First-principles data

compound	space group	system	measured	theory	remark	result
Sc$_2$InGaO$_6$	R3	[1$\bar{1}$00] axis strained uniaxially by +1.5%	-	HSE03	-	computed E$_g$^dir 4.651 eV
MgZn$_2$O$_3$	Cm	Cm ordering, 39% unlike pairs	MgZn2O3 (alloy, P63mc): band gap = 3.99 eV (film, optical transmission)	r2SCAN	-	computed E$_g$^dir 2.062 eV
OsRuAs4	P2/m	-0.75% uniaxial strain along [001]	-	HSE06	doubtful: the step to a band edge, which was taken from another method's bands, may not hold here	computed E$_g$^dir 1.565 eV
In$_3$PAs$_2$	Cmc2$_1$	-	In3PAs2 (alloy, F-43m): band gap = 0.7 eV (0 K, transmission edge and photoluminescence)	HSE06	-	computed E$_g$^dir 0.753 eV
wurtzite MgTe	P6$_3$mc	+0.5% equibiaxial strain in (0001)	unstrained MgTe (β, wurtzite, P63mc): band gap = 3.49 eV (direct)	PBE	-	computed E$_g$^dir 2.315 eV
CaCrF$_4$	I4/mcm	ferromagnetic (101) planes stacked antiferromagnetically	-	HSE06	-	computed E$_g$^dir 4.818 eV; highest spin moment of any atom 3.716 μ_B
alpha-cristobalite SiO$_2$	P4$_1$2$_1$2	-	SiO2 (P42/mnm): optical gap = 8.75 eV (single crystal, 290 K, optical absorption threshold)	PBEsol+D3	-	computed E$_g$^dir 5.690 eV
Pb5CdTe6	C2/m	-	-	LAK	-	computed E$_g$^dir 1.395 eV